Simulation summary

palladium monogermanide (space group P6₃/mmc) by PET-OMAD-S (machine-learned potential) => cell volume per atom 16.5 Å³/atom; vs experiment: PdGe (Pnma): volume = 15.75 Å³/atom (diffraction)
Cd₄S₃Se (space group Cm), -1.5% biaxial strain in the (001) plane by PET-OMAD-S (machine-learned potential) => cell volume per atom 25.3 Å³/atom
Zr2InS3 (space group P-3m1) by PBE => cell volume per atom 22.1 Å³/atom
Na2YAuCl6 (space group Fm-3m), at 2 GPa by PET-OMat-S (machine-learned potential) => cell volume per atom 28.4 Å³/atom
InAl₂P₃ (space group P3m1) by GFN1-xTB (tight binding) => cell volume per atom 23.1 Å³/atom
LaGdCuO₄ (space group I4mm) by PBEsol => cell volume per atom 13.2 Å³/atom
ThCr2Si2-type SrPd₂Sb₂ by rev-vdW-DF2 => cell volume per atom 24.7 Å³/atom
PtPd2NiSi4 (space group Pm) by PBE => cell volume per atom 14.4 Å³/atom
Hf3TiN4 (space group Pm-3m) by PET-OMat-S (machine-learned potential) => cell volume per atom 11.2 Å³/atom
VMo₃N₄ (space group P3̄m1) by LDA => cell volume per atom 9.4 Å³/atom
Sb₄SeTe₅ (space group Cm), at 2 GPa by PBEsol+D3 => cell volume per atom 28.9 Å³/atom
C14 HfAl₂ (space group P6₃/mmc), +3% biaxial strain in the (0001) plane by r2SCAN => cell volume per atom 17.8 Å³/atom
In₄ScYAs₅N (space group P3m1) by PET-OMat-S (machine-learned potential) => cell volume per atom 27.8 Å³/atom
Cs₂PbSnBr₆ (space group P4/m), at 4 GPa by MACE-MPA-0 (machine-learned potential) => cell volume per atom 35.2 Å³/atom
Li₂PbWO₆ (space group P4/m) by PET-MAD-S 1.6 (machine-learned potential) => cell volume per atom 12.0 Å³/atom
cubic perovskite LaScO3 (space group Pm-3m) by AM05 => cell volume per atom 13.1 Å³/atom; vs experiment: LaScO3 (Pnma): volume = 13.31 Å³/atom (diffraction)
CuBiOTe (space group P4/nmm), -1.5% uniaxial strain along [001] by PET-OMAD-S (machine-learned potential) => cell volume per atom 18.9 Å³/atom
Mg₂Pb₃Se₅ (space group I4/mmm) by PBE => cell volume per atom 26.9 Å³/atom
Te₂MoO₉ (space group P4/mmm), at 5 GPa by MACE-MPA-0 (machine-learned potential) => cell volume per atom 13.6 Å³/atom
bcc rubidium by r²SCAN+D3(BJ) => cell volume per atom 92.3 Å³/atom; vs experiment: volume = 88.23 Å³/atom (77 K, diffraction)
HfV₃N₄ (space group R3̄m) by PET-MAD-S 1.6 (machine-learned potential) => cell volume per atom 9.4 Å³/atom
pyrite-type ruthenium diselenide by AM05 => cell volume per atom 17.6 Å³/atom; vs experiment: volume = 17.41 Å³/atom (diffraction)
CaSrSn₂Se₆ (space group Imm2) by r2SCAN => cell volume per atom 28.0 Å³/atom
In₂BN₃ (space group Cmc2₁) by PBE => cell volume per atom 11.7 Å³/atom